fergusonite lanthanum niobate by r²SCAN → calculated widest gap in the density of states around E<sub>F</sub> 4.647 eV, calculated HOMO-LUMO energy gap ΔE<sub>HL</sub> 4.647 eV [experiment: optical gap = 4.35 eV (from a fit that allows for excitons, at an unstated temperature, by diffuse reflectance, on a powder)]
NaTePO<sub>5</sub> (P-1, No. 2), N-on-O substitution (N<sub>O</sub>) (site 5 of 5), sublattice concentration 1/20 by r2SCAN0 (remark: doubtful) → calculated widest gap in the density of states around E<sub>F</sub> 3.307 eV [experiment: undoped NaTePO5 (P-1): band gap = 3.83 eV (powder, 298 K, UV-vis-NIR diffuse reflectance)]
Nb2CrMn (Fm-3m) by r²SCAN → D(E) averaged from about 0.2 eV below to about 0.2 eV above E<sub>F</sub> 0.824 states/eV per atom, mean Fermi speed 3.978 10⁵ m/s
TiWNi<sub>2</sub>Si<sub>2</sub>(010) slab (P2<sub>1</sub>/m, No. 11), 3.6 Å slab by HSE → D(E) averaged from about 0.2 eV below to about 0.2 eV above E<sub>F</sub> 0.422 states/eV per atom
ordered LaIn<sub>0.5</sub>Ga<sub>0.5</sub>(110) slab (P4/mmm, No. 123), 5.4 Å slab by HSE (remark: doubtful) → D(E) averaged from about 0.2 eV below to about 0.2 eV above E<sub>F</sub> 0.490 states/eV per atom
h-yttrium indium oxide, Hf-on-Y substitution (Hf<sub>Y</sub>) (site 2 of 2), sublattice concentration 1/6 by MACE-MPA-0 (machine-learned potential) (remark: doubtful) → substitution energy -0.1 eV
Ga3AlPSb3 (P3m1), (11-20) surface, 10.5 Å film by HSE → calculated band gap 1.3 eV
Ba<sub>3</sub>Fe<sub>3</sub>Si<sub>2</sub>TaO<sub>14</sub> (P321, No. 150) by HSE (remark: not the ground state) → calculated widest gap in the density of states around E<sub>F</sub> 3.833 eV, calculated HOMO-LUMO energy gap ΔE<sub>HL</sub> 3.833 eV, highest spin magnetic moment among all atomic sites 4.000 Bohr magnetons
Ta<sub>8</sub>Ni(110) slab (I4/mmm, No. 139), 20.2 Å slab by r2SCAN+rVV10 → D(E) averaged from about 0.2 eV below to about 0.2 eV above E<sub>F</sub> 0.964 states/eV per atom
AgCuAsO<sub>4</sub> (I-4, No. 82), Pt-on-Ag substitution (Pt<sub>Ag</sub>), sublattice concentration 1/4 by r²SCAN → length of lattice vector a 5.655 Å, c-axis lattice parameter 5.787 Å, mean dopant-site bond length (CN = 4) 2.101 Å, volumetric strain based on volume per atom -2.237 %
MoVSe<sub>2</sub>Te<sub>2</sub> (Pm, No. 6), atomically thin sheet, thickness 1 layer by PET-OMat-S (machine-learned potential) (remark: doubtful: it includes the strain energy of another functional's geometry) → E<sub>form</sub> -0.5 eV atom⁻¹
ordered CdS<sub>0.5</sub>Te<sub>0.5</sub> (R3m, No. 160), neutral Cd antisite on the Te site (Cd<sub>Te</sub>) (site 2 of 4), 48-site supercell by SOGGA (remark: doubtful: the moment doesn't fit the electron count, so bands are partly filled on this k-mesh) → net spin magnetisation per cell 1.556 Bohr magnetons, highest spin magnetic moment among all atomic sites 0.116 Bohr magnetons